## FeTi4W2Si4N13 [P21/m]
DFT-r2SCAN results
mass per unit volume: 6.23 g cm⁻³
energy relative to competing phases: 57 meV per atom
cohesive energy E_c: 6.27 eV atom⁻¹
density of states at the Fermi level: 0.16 per eV per atom

## Cu2Se [No. 96], (103) surface plane
r2SCAN+rVV10 results
surface energy σ: 0.49 J/m²

## Bi4Ta6Nb12O13 [No. 123]
DFT-PBEsol results
computed band gap: 0.00 eV

## YCuSi [No. 194]
DFT-r2SCAN results
V/N: 18.6 Å³/atom
experimental value: volume = 18.49 Å³/atom (diffraction)

## MgSnN2 [No. 166], carriers: electrons
full matrix elements in PBEsol, on HSE06's bands results
electron mobility μ_e (full matrix elements): 1100 cm² V⁻¹ s⁻¹

## KCuTe [No. 194]
r2SCAN+rVV10 results
G-modulus: 23 GPa
Young's modulus: 56 GPa

## Be7SiN6 [No. 115]
DFT-r2SCAN results
mass per unit volume: 2.86 g cm⁻³
energy relative to competing phases: 79 meV per atom
cohesive energy E_c: 5.48 eV atom⁻¹

## ordered SiTe0.5S1.5 [No. 4], (001) surface plane
r2SCAN+rVV10 results
ionization energy: 5.98 eV

## claudetite (As2O3), temperature: 300
r2SCAN+rVV10 results
lattice thermal conductivity along the c axis at room temperature (BTE, r2SCAN): 3.55 W/m-K

## infinite-layer SrFeO2, temperature: 300
Boltzmann equation in r2SCAN+U results
remark: without scattering by spins
orientation-averaged phonon thermal conductivity at room temperature from r²SCAN+U Boltzmann transport calculations: 7.48 W/m-K
lowest directional κ_L at room temperature (r²SCAN+U): 4.87 W/m-K
maximum-to-minimum directional phonon thermal conductivity ratio at room temperature from r²SCAN+U: 1.8

## Y2Mn2O7 [Fd-3m]
r2SCAN+U results
highest Γ-point phonon frequency without LO–TO splitting: 701 cm⁻¹
strength of the most intense infrared absorption line normalised to the summed strength of all lines: 69 %
I_IR of the most intense line: 8911 km/mol per formula unit
volume-normalized sum of all IR mode intensities: 105.65 km/mol per Å³
ν (strongest IR line): 451 cm⁻¹
experimental value: highest zone-centre phonon = 591 cm⁻¹ (powder, Raman)

## MgAl2SiAs4 [Cmcm]
DFT-r2SCAN results
mass per unit volume: 3.49 g cm⁻³
energy relative to competing phases: 77 meV per atom
cohesive energy E_c: 3.58 eV atom⁻¹

## Lu5Zr3Co16 [No. 215], (210) surface plane
DFT-r2SCAN results
surface energy σ: 2.07 J/m²

## SnBi8Se [No. 44]
r2SCAN+rVV10 results
width of the energy window where the principal components of Re ε differ in sign: 0.07 eV
C*: 1
lightness L*: 91
a*: -1
b* (yellowness/blueness): 0.0
minimum ħω_p over polarizations: 0.90 eV

## HgCd2Te2Se [Cmc21]
r2SCAN+rVV10 results
mass per unit volume: 6.45 g cm⁻³
energy relative to competing phases: 35 meV per atom
cohesive energy E_c: 2.27 eV atom⁻¹

## MgOsB2 [No. 62]
DFT-r2SCAN results
heat of formation: -0.18 eV atom⁻¹

## MnSnN2 [No. 33], gap: HSE06, wavelength: 193, period: 100, width: 30, height: 150
r2SCAN with the gap of HSE06, with independent particles results
film RI at 193 nm: 2.50
Im(ñ) of the film at 193 nm: 1.05

## ScHO [No. 14]
DFT-HSE06 results
κ_L along a at room temperature (HSE06, BTE): 18.27 W/m-K
κ_L along b at room temperature (BTE, HSE06): 28.75 W/m-K
κ_L,c (300 K, BTE, HSE06): 36.06 W/m-K
phonon MFP at 50% of cumulative κ_L at room temperature from the HSE06 Boltzmann transport equation: 68.9 nm
directionally averaged lattice thermal conductivity κ_L of the isotopically pure crystal at room temperature from the HSE06 phonon BTE: 28.18 W/m-K
four-phonon scattering rate normalized to the total rate for heat-carrying phonons at room temperature (BTE at the HSE06 level): 3.5 %

## Ga2CN [No. 115]
DFT-r2SCAN results
net magnetization: 0.00 μ_B/atom

## AgAuSiSe3 [P21/c]
DFT-HSE06 results
computed band gap: 1.99 eV

## ordered Mg0.5Zn3.5PdO5 [No. 25]
DFT-r2SCAN results
G-modulus: 38 GPa
Young's modulus: 105 GPa

## SrPtAg4 [No. 187], (20-21) surface plane
DFT-PBEsol results
surface energy σ: 1.04 J/m²

## YSiBrF4 [No. 11], (103) surface plane
DFT-r2SCAN results
surface energy σ: 0.18 J/m²

## CuHg2AlTe4 [I-42m]
DFT-HSE06 results
V/N: 31.3 Å³/atom